First-principles data

[GGA-PBEsol] cubic SrTiO3 (Pm-3m), on the lattice of SrMnO3: mean distance to the nearest neighbour = 2.043 Å, mean distance from the Ti site to its 6 nearest neighbours = 1.887 Å
[GGA-PBEsol] zinc blende GeC (F-43m), -2.25% biaxial strain in the (110) plane, other dimensions held: computed band gap = 1.30 eV
[CHGNet 0.3.0 (machine-learned potential)] cubic Mn6AlGaC2 (Fm-3m), +1.6% uniaxial strain along [111], other dimensions held: energy relative to the unstrained cell = 1.344 meV/atom, uniaxial stress, positive in tension = 2.369 GPa
[PET-OMat-S (machine-learned potential)] Mg3CdSe2Te2 (Pmmm): lowest optical phonon at the zone centre (negative if imaginary) = -30.64 cm⁻¹
[GGA-PBE] orthorhombic InAlN2 (Pmc21), +0.8% biaxial strain in the (001) plane: volume = 13.2 Å³/atom
[GW (G₀W₀@PBE)] cubic NbFeSb (F-43m): computed smallest direct gap = 0.847 eV
[LAK] GaAlSb2 (F-43m) (remark: doubtful: it includes the strain energy of another functional's geometry): energy relative to the P-4m2 order = -0.848 meV/atom
[PBE+D3(BJ)] trigonal Te (P3121), -0.5% biaxial strain in the (10-10) plane (remark: without LO-TO splitting): highest zone-center phonon frequency = 128 cm-1; vs experimental value: unstrained Te (P3221): highest zone-centre phonon 141 cm⁻¹ (Raman at room temperature)
[GGA-PBEsol] cubic Cs2LiBiCl6 (Fm-3m), at 4 GPa: volume = 25.5 Å³/atom
[r²SCAN] fcc Al, at 3 GPa: volume = 15.4 Å³/atom; vs experimental value: Al (Fm-3m) at ambient pressure: volume 16.41 Å³/atom (diffraction)
[rev-vdW-DF2] ZnPbO2 (P4mm), -3% uniaxial strain along [100], other dimensions held: mean distance to the nearest neighbour = 2.092 Å, shortest distance from O to its first shell of neighbours = 1.993 Å, longest distance from O to its first shell of neighbours = 2.029 Å
[GGA-PBEsol] orthorhombic Ni3Cd3AlAs (Pmm2), at 7.5 GPa: density of states within about 0.2 eV of the Fermi level = 0.350 states/eV per atom
[mBJ] Ge5Si3 (Cm), -3% uniaxial strain along [010], other dimensions held (remark: doubtful: the k-points may have missed a band edge, or a crossing of bands): computed band gap = 0.60 eV
[GGA-PBEsol] rock salt LaTe (Fm-3m): volume = 32.6 Å³/atom; vs experimental value: volume 33.22 Å³/atom (diffraction)
[PET-OMAD-S (machine-learned potential)] hexagonal Li9Ge4 (P63/mmc) (remark: without LO-TO splitting): highest zone-center phonon frequency = 428 cm-1
[PBE+U] tetragonal GdInOSe2 (P4/nmm): volume = 22.2 Å³/atom
[GGA-PBE] hexagonal Tb3Mn8Sn4 (P63mc): volume = 18.4 Å³/atom
[PBE+D3(BJ)] InB3N3As (Pmm2): volume = 12.8 Å³/atom
[r²SCAN] tetragonal HfAu2 (I4/mmm) (remark: without LO-TO splitting): highest zone-center phonon frequency = 145 cm-1
[GGA-PBE] monoclinic YLuAl2O6 (P21/c) (remark: doubtful: it includes the strain energy of another functional's geometry): formation energy = -3.04 eV/atom
[LDA (VWN)] CoNi4Pd5 (P-6m2): density of states within about 0.2 eV of the Fermi level = 1.710 states/eV per atom, spin polarisation near the Fermi level = -78.46 %, largest spin moment on one atom = 1.925 μB
[GGA-PBE] Si (I-43m): static dielectric constant = 12.1; vs experimental value: Si (Fd-3m): static permittivity 11.8 (DC)
[HSE06] cubic GeSi7 (P-43m), -3.6% biaxial strain in the (001) plane: computed band gap = 0.79 eV
[GGA-PBE] monoclinic Ta3TiC4 (C2/m): mean distance from the Ti site to its 6 nearest neighbours = 2.210 Å